First-principles data

EV93 gives Al₂GeS (space group I4̄2d) a hole conductivity effective mass (directional harmonic mean) of 0.595 m_e.
r2SCAN+D3(BJ) predicts that an isolated sheet of HfSeHBr (space group R3m) (number of layers: 1) has a hole conductivity effective mass (directional harmonic mean) of 0.543 m_e.
r²SCAN gives Tl₄C₂SeS₅ (space group C2) (remark: doubtful) a hole conductivity effective mass (directional harmonic mean) of 1.338 m_e.
rVV10 gives InS (space group R-3m) a hole conductivity effective mass (directional harmonic mean) of 0.133 m_e.
r²SCAN predicts that Al₅P₄As (space group Cm) has a hole conductivity effective mass (directional harmonic mean) of 0.386 m_e.
TASK gives Sr₂HfTe₄ (space group Pbam) a hole conductivity effective mass (directional harmonic mean) of 0.433 m_e.
r²SCAN predicts that Cd₄ZnSTe₄ (space group R3m) has a hole conductivity effective mass (directional harmonic mean) of 0.251 m_e.
r²SCAN predicts that auric oxide (Au₂O₃) (space group Fdd2) has a hole conductivity effective mass (directional harmonic mean) of 2.116 m_e.
DFT-LDA gives an isolated sheet of LiH₂N (space group C2/c) (number of layers: 1) a hole conductivity effective mass (directional harmonic mean) of 1.019 m_e.
GGA-PBEsol predicts that Sr₂BiSbO₆ (space group R3) (remark: doubtful) has a hole conductivity effective mass (directional harmonic mean) of 3.528 m_e.
DFT-LDA predicts that Zn₃Se₂Te (space group I4̄m2) has a hole conductivity effective mass (directional harmonic mean) of 0.168 m_e.
GGA-PBEsol predicts that Al₅As₂Sb₃ (space group R3m) has a hole conductivity effective mass (directional harmonic mean) of 0.217 m_e.
rSCAN predicts that ScGa2AlN4 (space group Pm) (remark: doubtful) has a hole conductivity effective mass (directional harmonic mean) of 0.659 m_e.
BEEF-vdW predicts that CdSn5TeS5 (space group Cm) has a hole conductivity effective mass (directional harmonic mean) of 0.359 m_e.
DFT-LDA predicts that CsLiZrF6 (space group P312) has a hole conductivity effective mass (directional harmonic mean) of 2.671 m_e.
r2SCAN+D3(BJ) gives a sheet of α-MgCl2 (space group R-3m) (1 layer) a hole conductivity effective mass (directional harmonic mean) of 0.955 m_e.
r²SCAN predicts that K₃ScH₅F (space group P1) (remark: doubtful) has a hole conductivity effective mass (directional harmonic mean) of 2.108 m_e.
r2SCAN+SOC gives CsHgBrI₂ (space group P2₁/m) (remark: doubtful) a hole conductivity effective mass (directional harmonic mean) of 1.340 m_e.
GGA-PBEsol gives Cu₂CdSiS₂Se₂ (space group Fmm2) a hole conductivity effective mass (directional harmonic mean) of 0.386 m_e, a polycrystalline shear modulus in the Voigt-Reuss-Hill approximation of 27.69 GPa, a Hill-averaged Young's modulus of 74.17 GPa, a Poisson's ratio from the Hill-averaged bulk and shear moduli of 0.339 and a vL (polycrystal) of 4.758 km s⁻¹.
r2SCAN+rVV10 gives Ca₂CoTeO₆ (space group P2₁/c) a hole conductivity effective mass (directional harmonic mean) of 4.191 m_e and a largest local spin magnetic moment μ_spin of 2.626 μ_B. In experiments on Ca2CoTeO6 (P21/c), the ordered moment is 2.37 μB (for Co, at 2.2 K, by neutron diffraction, on a powder).
rVV10 gives an isolated sheet of HfPt₃S₈ (space group C2/m) (2 ML) (remark: doubtful) a hole conductivity effective mass (directional harmonic mean) of 1.192 m_e.
r²SCAN gives YLu₃S₃O₄ (space group Amm2) a hole conductivity effective mass (directional harmonic mean) of 0.811 m_e and a mixing enthalpy with respect to Amm2 Y₄S₃O₄ and Amm2 Lu₄S₃O₄ of 5.749 meV/atom.
MS1 gives B₈As₃P₅ (space group Cm) a hole conductivity effective mass (directional harmonic mean) of 0.353 m_e and a mixing enthalpy with respect to P63mc BP and P63mc BAs of 9.913 meV/atom.
GGA-PBEsol predicts that fergusonite lutetium tantalate (space group C2/c) has a hole conductivity effective mass (directional harmonic mean) of 1.788 m_e.